Computed values

| Compound | Symmetry | Case | Functional | Remark | Result | experiment |
|---|---|---|---|---|---|---|
| CuAu-ordered Al0.5Ga0.5N | - | +2% biaxial strain in the (001) plane | PET-MAD-S 1.6+D3(BJ) (machine-learned potential) | - | lowest q = 0 optical phonon frequency ν_opt (minus sign if imaginary) 269.4 cm-1 | - |
| titanium dioxide (TiO2) | Fd-3m | +1.5% biaxial strain in the (001) plane | PET-OMAD-S (machine-learned potential) | - | mean atomic volume 24.2 A^3/atom | unstrained TiO2 (P42/mnm): volume = 10.41 Å³/atom (diffraction) |
| silica (SiO2) | Ima2 | +1.5% biaxial strain in the (001) plane, other dimensions held | PBEsol | - | effective mass of electrons 0.60 m₀ | SiO2 (amorphous): electron mass = 0.5 m_e (film, tunnelling effective mass, thermally grown thin oxide, Fowler-Nordheim tunnelling) |
| C6 Si5 Sn1 | Pm | - | PBE0@PBE | - | calculated lowest direct bandgap 2.620 eV | - |
| hcp iron | - | - | PBE | doubtful | mean atomic volume 10.2 A^3/atom | Fe (Im-3m): volume = 11.78 Å³/atom (298 K, diffraction) |
| half-Heusler ScAuSn | - | +3% uniaxial strain along [001], other dimensions held | PBEsol | - | total energy per atom referenced to zero strain 8.746 meV per atom; σ (uniaxial, tension positive) 4.095 GPa | - |
| WTeSe | - | sheet | PBEsol | - | EA 3.45 eV | - |
| ordered CoGe0.4Si0.6 | P4/mmm | -0.5% biaxial strain in the (001) plane | PBE | - | strain along the (001) plane normal 0.606 % | - |
| Mo1 Nb1 W2 | Pmmm | - | PET-OMat-S (machine-learned potential) | - | lowest q = 0 optical phonon frequency ν_opt (minus sign if imaginary) 145.0 cm-1 | - |
| ordered SnS0.5Se1.5 | P-6m2 | - | r2SCAN+D3(BJ) | - | D(E) averaged from about 0.4 eV below to about 0.4 eV above EF 0.308 states/eV per atom | - |
| O2 Sn1 Zn1 | P4mm | - | PBE0 | - | calculated electronic band gap 3.10 eV | - |
| Fe2 Pt3 | R-3m | spins ferromagnetic | r2SCAN+rVV10 | doubtful: it includes the strain energy of another functional's geometry | heat of formation 0.00 eV atom⁻¹ | - |